Computed values

With rVV10, we obtain for 3R-molybdenum(IV) selenide (-3% uniaxial strain along [11-20]) (remark: without LO-TO splitting) a maximum zone-center phonon frequency (no LO-TO splitting) of 331 cm⁻¹. Measurements on MoSe2 (2H, P63/mmc) find a highest zone-centre phonon of 353 cm⁻¹ (few layers, film, 2 layers, 300 K, confocal Raman).
Calculations on tetragonal Fr5CuO2Te in No. 123 with DFT (r2SCAN) (remark: without LO-TO splitting) yield a maximum zone-center phonon frequency (no LO-TO splitting) of 605 cm⁻¹.
With rVV10, we obtain for triclinic BiP3O4F4 in No. 1 (remark: without LO-TO splitting) a maximum zone-center phonon frequency (no LO-TO splitting) of 994 cm⁻¹.
With hybrid DFT (HSE06), we obtain for tetragonal Ta5Nb in No. 123 (remark: without LO-TO splitting) a maximum zone-center phonon frequency (no LO-TO splitting) of 190 cm⁻¹.
With DFT (r2SCAN), we obtain for InGaAl2N4 in R-3m (remark: without LO-TO splitting) a maximum zone-center phonon frequency (no LO-TO splitting) of 749 cm⁻¹.
With DFT (PBEsol), we obtain for BaNiS3 in P63/mmc (remark: without LO-TO splitting) a maximum zone-center phonon frequency (no LO-TO splitting) of 360 cm⁻¹.
Calculations on tetragonal Pt2AgAu5 in No. 139 (-1% uniaxial strain along [110]) with EAM (force field) (remark: without LO-TO splitting) yield a maximum zone-center phonon frequency (no LO-TO splitting) of 168 cm⁻¹.
With PET-OMAD-S (machine-learned potential), we obtain for rhombohedral Ba2BN2I in No. 166 (remark: without LO-TO splitting) a maximum zone-center phonon frequency (no LO-TO splitting) of 1692 cm⁻¹.
With DFT (PBEsol), we obtain for AgCu3Al4 in Cmmm (remark: without LO-TO splitting) a maximum zone-center phonon frequency (no LO-TO splitting) of 309 cm⁻¹.
Calculations on trigonal MgBe2P2 in No. 164 with PET-OMAD-S (machine-learned potential) (remark: without LO-TO splitting) yield a maximum zone-center phonon frequency (no LO-TO splitting) of 538 cm⁻¹.
Calculations on MgYAu2Zn2 in P-3m1 with DFT (r2SCAN) (remark: without LO-TO splitting) yield a maximum zone-center phonon frequency (no LO-TO splitting) of 239 cm⁻¹.
With DFT (PBEsol), we obtain for rhombohedral CaZrBi2 in No. 166 (+2.4% uniaxial strain along [1-100], other dimensions held) (remark: without LO-TO splitting) a maximum zone-center phonon frequency (no LO-TO splitting) of 176 cm⁻¹.